1. CoAlSi [P21/m]: DFT-PBEsol (remark: without LO-TO splitting) highest Γ-point phonon frequency 459 cm-1
2. Cs5AuO2S [P4/mmm]: DFT (LDA) (remark: without LO-TO splitting) highest Γ-point phonon frequency 615 cm-1
3. Ga2Al2P3N [R3m]: DFT-PBEsol (remark: without LO-TO splitting) highest Γ-point phonon frequency 580 cm-1
4. WVGe2Si2 [Amm2]: PET-OMat-S (machine-learned potential) (remark: without LO-TO splitting) highest Γ-point phonon frequency 346 cm-1
5. Al6As5Sb [P-4m2]: DFT-PBEsol (remark: without LO-TO splitting) highest Γ-point phonon frequency 376 cm-1
6. B3 BeS: DFT-PBEsol (remark: without LO-TO splitting) highest Γ-point phonon frequency 579 cm-1
7. ZrMoS3Te [P3m1], 4 GPa: rVV10 (remark: without LO-TO splitting) highest Γ-point phonon frequency 423 cm-1
8. CrSn4 [Im-3m]: AM05 (remark: without LO-TO splitting) highest Γ-point phonon frequency 248 cm-1
9. BaCaCu2P2 [P-3m1]: DFT-PBEsol (remark: without LO-TO splitting) highest Γ-point phonon frequency 278 cm-1
10. FePt2Zn [P4/mmm]: PET-OMat-S (machine-learned potential) (remark: without LO-TO splitting) highest Γ-point phonon frequency 248 cm-1
11. Zr4Mo4Al3Ga [Amm2]: PET-OMat-S (machine-learned potential) (remark: without LO-TO splitting) highest Γ-point phonon frequency 358 cm-1
12. CuHg2TlTe4 [Cm]: MACE-MPA-0 (machine-learned potential) (remark: without LO-TO splitting) highest Γ-point phonon frequency 141 cm-1
13. TaAs2 [P6222], 10 GPa: DFT-r2SCAN (remark: without LO-TO splitting) highest Γ-point phonon frequency 231 cm-1; vs experiment: TaAs2 (C2/m): highest zone-centre phonon 286 cm⁻¹ (by Raman scattering, on a single crystal)
14. 2H-SiC [P63mc], -0.75% biaxial strain in the (11-20) plane: DFT-PBEsol (remark: without LO-TO splitting) highest Γ-point phonon frequency 842 cm-1; vs experiment: unstrained SiC (3C (zinc blende), F-43m): highest zone-centre phonon 797.5 cm⁻¹ (292 K, FTIR reflectance)
15. Na2HgSiS4 [I-42m], -4.5% strain applied along the [110] axis: DFT-r2SCAN (remark: without LO-TO splitting) highest Γ-point phonon frequency 545 cm-1
16. WNi [Cmcm]: EAM (force field) (remark: without LO-TO splitting) highest Γ-point phonon frequency 265 cm-1
17. CaBaTi2O6 [Amm2]: PET-OMAD-S (machine-learned potential) (remark: without LO-TO splitting) highest Γ-point phonon frequency 780 cm-1
18. NbVAu2 [P4/mmm], -0.75% biaxial strain in the (110) plane: DFT-r2SCAN (remark: without LO-TO splitting) highest Γ-point phonon frequency 202 cm-1
19. SiO2 [Cc], +0.8% biaxial strain in the (010) plane: DFT-r2SCAN (remark: without LO-TO splitting) highest Γ-point phonon frequency 1251 cm-1; vs experiment: unstrained SiO2 (P42/mnm): highest zone-centre phonon 966.2 cm⁻¹ (Raman)
20. Zr2PdSi2 [Immm]: DFT-HSE06 (remark: without LO-TO splitting) highest Γ-point phonon frequency 439 cm-1
21. MgSn2HgS4 [P2/m]: DFT-PBEsol (remark: without LO-TO splitting) highest Γ-point phonon frequency 247 cm-1
22. Ba2MgAl2As4 [C2/m]: DFT-PBEsol (remark: without LO-TO splitting) highest Γ-point phonon frequency 379 cm-1
23. Sc3Au2Zn [P4/mmm]: DFT-HSE06 (remark: without LO-TO splitting) highest Γ-point phonon frequency 236 cm-1
24. L12 Pt3Ge [Pm-3m]: DFT-HSE06 (remark: without LO-TO splitting) highest Γ-point phonon frequency 185 cm-1
25. Ti3Mn [Immm]: DFT-r2SCAN (remark: without LO-TO splitting) highest Γ-point phonon frequency 281 cm-1
26. Zr4CdGa [I422], +2% strain along the [110] axis, no transverse cell relaxation: DFT-PBEsol (remark: without LO-TO splitting) highest Γ-point phonon frequency 258 cm-1
27. BaRuPb2O6 [R-3]: DFT-HSE06 (remark: without LO-TO splitting) highest Γ-point phonon frequency 640 cm-1
28. Cu2CdPbS2Se2 [C2], strained +2.4% in shear between [010] and [100]: PET-MAD-S 1.6 (machine-learned potential) (remark: without LO-TO splitting) highest Γ-point phonon frequency 284 cm-1
29. BaPt4Cd [F-43m]: DFT-r2SCAN (remark: without LO-TO splitting) highest Γ-point phonon frequency 196 cm-1
30. GdSnAl3 [I4mm]: DFT-PBEsol (remark: without LO-TO splitting) highest Γ-point phonon frequency 346 cm-1
31. Na2SnGeTe4 [Fmm2]: DFT-r2SCAN (remark: without LO-TO splitting) highest Γ-point phonon frequency 223 cm-1
32. VAu3 [Pm-3m]: DFT-r2SCAN (remark: without LO-TO splitting) highest Γ-point phonon frequency 168 cm-1